1. Sn3O4 (P21/c), +3.6% biaxial strain in the (100) plane, other dimensions held: HSE06 calculated E_gap 2.90 eV; vs experimental value: Sn3O4 (P21/c): band gap = 2.61 eV (nanostructure, diffuse reflectance)
2. Rh7Al (#225): r²SCAN lattice constant a 7.588 Å, crystal density 11.36 g/cm3, average nearest-neighbor distance 2.683 Å
3. brownmillerite Ca2Co2O5 (#46): PET-OMat-S (machine-learned potential) (remark: not the ground state) average volume per atom 12.3 Å^3/atom; vs experimental value: Ca2Co2O5 (Pbcm): volume = 12.01 Å³/atom (300 K, diffraction)
4. CuPdZnGa (F-43m): r2SCAN+rVV10 average volume per atom 13.4 Å^3/atom
5. Hg3Zn3Se3STe2 (Cm): r²SCAN mh* (harmonic average over directions) 0.131 m_e, largest normal-mode wavenumber at the simulation cell's Brillouin-zone center 283.8 1/cm, mixing energy relative to Hg3Zn3Se4Te2 and Hg3Zn3S4Te2 in the Cm structure -3.717 meV/atom
6. Hf2PdAg (P4/mmm): HSE06 (remark: without LO-TO splitting) top zone-centre optical mode 137 1/cm
7. Y2O3 (#167): PBEsol largest normal-mode wavenumber at the simulation cell's Brillouin-zone center 577.5 1/cm
8. Cu2ZnGeS2Se2 (#42): PBEsol minimum optical phonon frequency ω_min at the Γ point (imaginary modes negative) 66.02 1/cm